Relaxed structures from a DFT study of InP (F-43m) with C on 1.56% of the In sites (3.1×10²⁰ cm⁻³); periodic array of neutral dopants, at the undoped r2SCAN+rVV10 lattice

They can include metastable forms, forms that only their symmetry keeps from distorting, and reference structures, such as a clean host or a free molecule. Many lattices were held, and may come from another functional.

A doped cell (1 C, 63 In and 64 P atoms, net moment 1 μB), relaxed in r2SCAN on the undoped crystal's lattice:
128
Lattice="0 11.7714 11.7714 11.7714 0 11.7714 11.7714 11.7714 0" pbc="T T T"
In 5.863 5.863 0.003
In 8.85 8.85 0.145
P 1.254 1.254 1.023
P 10.394 10.394 1.378
P 4.371 4.371 1.465
P 7.317 7.317 1.505
In 5.854 2.916 2.948
In 2.916 5.854 2.948
In 11.627 8.85 2.921
In 8.85 11.627 2.921
In 8.798 5.856 2.974
In 5.856 8.798 2.974
P 4.328 1.424 4.347
P 1.424 4.328 4.347
P 7.327 4.37 4.444
P 4.37 7.327 4.444
P 13.196 10.281 4.373
P 10.281 13.196 4.373
P 10.266 7.317 4.454
P 7.317 10.266 4.454
In 5.885 0.014 5.887
In 8.823 2.916 5.918
In 0.014 5.885 5.887
In 5.866 5.866 5.905
In 11.768 5.863 5.908
In 2.916 8.823 5.918
In 8.798 8.798 5.916
In 14.712 8.859 5.851
In 5.863 11.768 5.908
In 11.772 11.772 5.867
In 8.859 14.712 5.851
In 14.701 14.701 5.866
P 13.248 7.379 7.331
P 10.297 10.297 7.342
P 7.379 13.248 7.331
P 7.425 1.424 7.443
P 4.396 4.396 7.376
P 10.306 4.371 7.4
P 7.327 7.327 7.402
P 1.424 7.425 7.443
P 4.371 10.306 7.4
P 16.19 10.305 7.353
P 13.237 13.237 7.354
P 10.305 16.19 7.353
In 11.774 8.837 8.815
In 17.692 8.859 8.831
In 8.837 11.774 8.815
In 14.716 11.775 8.827
In 11.775 14.716 8.827
In 17.677 14.701 8.841
In 8.859 17.692 8.831
In 14.701 17.677 8.841
In 8.823 5.854 8.855
In 5.854 8.823 8.855
P 7.425 4.328 10.348
P 13.279 4.465 10.264
P 4.328 7.425 10.348
P 10.302 7.362 10.287
P 16.212 7.379 10.294
P 7.362 10.302 10.287
P 13.246 10.299 10.296
P 19.17 10.281 10.347
P 10.299 13.246 10.296
P 16.189 13.237 10.306
P 4.465 13.279 10.264
P 7.379 16.212 10.294
P 13.237 16.189 10.306
P 10.281 19.17 10.347
P 10.749 1.254 10.517
P 1.254 10.749 10.517
In 11.796 5.91 11.747
In 5.91 11.796 11.747
In 5.885 5.885 11.757
In 8.837 8.837 11.762
In 14.728 8.837 11.769
In 11.779 11.779 11.764
In 17.676 11.772 11.771
In 20.744 14.586 11.824
In 8.837 14.728 11.769
In 14.716 14.716 11.768
In 11.772 17.676 11.771
In 14.586 20.744 11.824
P 10.321 4.442 13.222
P 7.362 7.362 13.228
P 13.256 7.362 13.241
P 4.442 10.321 13.222
P 10.307 10.307 13.236
P 16.201 10.297 13.246
P 13.246 13.246 13.244
P 7.362 13.256 13.241
P 10.297 16.201 13.246
P 16.19 16.19 13.237
P 19.17 13.196 13.262
P 13.196 19.17 13.262
In 23.491 14.586 14.571
In 14.586 23.491 14.571
In 8.836 5.895 14.707
In 5.895 8.836 14.707
In 11.781 8.837 14.706
In 8.837 11.781 14.706
In 14.728 11.774 14.706
In 11.774 14.728 14.706
In 17.692 14.712 14.683
In 14.712 17.692 14.683
P 10.315 7.362 16.181
P 7.362 10.315 16.181
P 13.256 10.302 16.18
P 16.212 13.248 16.164
P 10.302 13.256 16.18
P 13.248 16.212 16.164
P 19.143 16.191 16.171
P 16.191 19.143 16.171
In 8.836 8.836 17.648
In 11.796 11.796 17.633
In 14.75 14.75 17.608
In 17.678 17.678 17.636
P 10.321 10.321 19.101
P 13.279 13.279 19.078
P 16.209 16.209 19.105
P 19.143 19.143 19.123
In 14.697 11.84 20.618
In 11.84 14.697 20.618
In 17.706 14.75 20.564
In 14.75 17.706 20.564
In 23.491 20.744 20.728
In 20.744 23.491 20.728
C 12.183 12.183 23.132
In 14.697 14.697 23.474

A doped cell (1 C, 63 In and 64 P atoms), relaxed in r2SCAN on the undoped crystal's lattice:
128
Lattice="0 11.7714 11.7714 11.7714 0 11.7714 11.7714 11.7714 0" pbc="T T T"
C 0 0 0
In 5.886 5.886 0.015
P 1.167 1.167 1.167
P 10.604 10.604 1.167
P 4.362 4.362 1.448
P 7.409 7.409 1.448
In 5.867 2.942 2.942
In 2.942 5.867 2.942
In 8.83 5.904 2.942
In 5.904 8.83 2.942
P 4.362 1.448 4.362
P 1.448 4.362 4.362
P 7.36 4.412 4.412
P 4.412 7.36 4.412
P 10.323 7.409 4.362
P 7.409 10.323 4.362
P 13.237 10.306 4.413
P 10.306 13.237 4.413
In 5.886 0.015 5.886
In 2.942 2.942 5.867
In 8.83 2.942 5.904
In 0.015 5.886 5.886
In 5.886 5.886 5.886
In 11.756 5.886 5.886
In 2.942 8.83 5.904
In 8.83 8.83 5.867
In 14.713 8.83 5.883
In 5.886 11.756 5.886
In 11.771 11.771 5.894
In 8.83 14.713 5.883
P 7.409 1.448 7.409
P 4.412 4.412 7.36
P 10.323 4.362 7.409
P 1.448 7.409 7.409
P 7.36 7.36 7.36
P 13.239 7.355 7.355
P 4.362 10.323 7.409
P 10.297 10.297 7.356
P 16.188 10.304 7.355
P 7.355 13.239 7.355
P 13.246 13.246 7.356
P 10.304 16.188 7.355
In 5.904 2.942 8.83
In 2.942 5.904 8.83
In 8.83 5.867 8.83
In 14.713 5.883 8.83
In 5.867 8.83 8.83
In 11.77 8.829 8.829
In 17.66 8.83 8.83
In 8.829 11.77 8.829
In 14.714 11.773 8.829
In 5.883 14.713 8.83
In 11.773 14.714 8.829
In 8.83 17.66 8.83
P 7.409 4.362 10.323
P 13.237 4.413 10.306
P 4.362 7.409 10.323
P 10.297 7.356 10.297
P 16.188 7.355 10.304
P 7.356 10.297 10.297
P 13.243 10.3 10.3
P 19.13 10.306 10.306
P 4.413 13.237 10.306
P 10.3 13.243 10.3
P 16.187 13.246 10.297
P 7.355 16.188 10.304
P 13.246 16.187 10.297
P 10.306 19.13 10.306
P 10.604 1.167 10.604
P 1.167 10.604 10.604
In 5.886 5.886 11.756
In 11.771 5.894 11.771
In 8.829 8.829 11.77
In 14.714 8.829 11.773
In 5.894 11.771 11.771
In 11.771 11.771 11.771
In 17.649 11.771 11.771
In 20.702 14.613 11.783
In 8.829 14.714 11.773
In 14.714 14.714 11.77
In 11.771 17.649 11.771
In 14.613 20.702 11.783
P 10.306 4.413 13.237
P 7.355 7.355 13.239
P 13.246 7.356 13.246
P 4.413 10.306 13.237
P 10.3 10.3 13.243
P 16.187 10.297 13.246
P 7.356 13.246 13.246
P 13.243 13.243 13.243
P 19.13 13.237 13.237
P 10.297 16.187 13.246
P 16.188 16.188 13.239
P 13.237 19.13 13.237
In 20.702 11.783 14.613
In 23.531 14.613 14.613
In 11.783 20.702 14.613
In 14.613 23.531 14.613
In 8.83 5.883 14.713
In 5.883 8.83 14.713
In 11.773 8.829 14.714
In 8.829 11.773 14.714
In 14.714 11.77 14.714
In 11.77 14.714 14.714
In 17.66 14.713 14.713
In 14.713 17.66 14.713
P 10.304 7.355 16.188
P 7.355 10.304 16.188
P 13.246 10.297 16.187
P 10.297 13.246 16.187
P 16.188 13.239 16.188
P 13.239 16.188 16.188
P 19.129 16.185 16.185
P 16.185 19.129 16.185
In 11.771 11.771 17.649
In 8.83 8.83 17.66
In 14.713 14.713 17.66
In 17.657 17.657 17.657
P 10.306 10.306 19.13
P 13.237 13.237 19.13
P 16.185 16.185 19.129
P 19.129 19.129 19.129
In 14.613 11.783 20.702
In 11.783 14.613 20.702
In 23.531 20.702 20.702
In 20.702 23.531 20.702
In 14.613 14.613 23.531
In 20.702 20.702 23.531
